DFT results

formula; space group; method; result; measured
NaZnP; P4/nmm; HSE06; calculated band gap 1.80 eV; -
K2Sr2Pt; R-3m; r2SCAN+rVV10; "least plasma energy over polarisations 3.12 eV; share of sunlight that a flat surface absorbs 43 %"; -
PdZr2Se2S2; Pm; vdW-DF3-opt2; volume 22.0 Å³/atom; -
NaAlSnS4; I-4; HSE06; calculated band gap 3.91 eV; -
YThS4Br; Pmm2; r²SCAN; "hole mass in the heaviest direction 21.51 mₑ; holes' distance to the next band at their edge 0.83 eV; electrons' least distance to the next band, among the states near their edge 0.26 eV; holes' least distance to the next band, among the states near their edge 0.61 eV; electron mass in the lightest direction within the layers in r2SCAN 0.25 mₑ; ratio of the heaviest to the lightest electron mass within the layers in r2SCAN 64.9"; -
VSbO4; I4_1/amd; r2SCAN+rVV10; "density 4.90 g/cm³; energy above competing phases 124 meV/atom; cohesive energy 5.21 eV/atom"; VSbO4 (P42/mnm): density 5980 kg/m³, or 5.98 g/cm³
LiCo2O4H; P-3m1; r²SCAN; volume 7.8 Å³/atom; -
TlAgTe; Pnma; HSE06; "calculated least direct gap 1.22 eV; calculated band gap with spin-orbit coupling 0.81 eV"; -
CuHgSBr; Pmc2_1; r2SCAN+D4; magnetic moment 0.00 μB/atom; -
CaHI; P4/nmm; rev-vdW-DF2; volume 23.2 Å³/atom; volume 24.70 Å³/atom (diffraction)
rock-salt VN; Fm-3m; r²SCAN; formation energy -1.22 eV/atom; formation enthalpy -217.5 kJ/mol, or -1.127 eV/atom (298 K)
Li2GeSiO4; Cm; r²SCAN; formation energy -2.26 eV/atom; -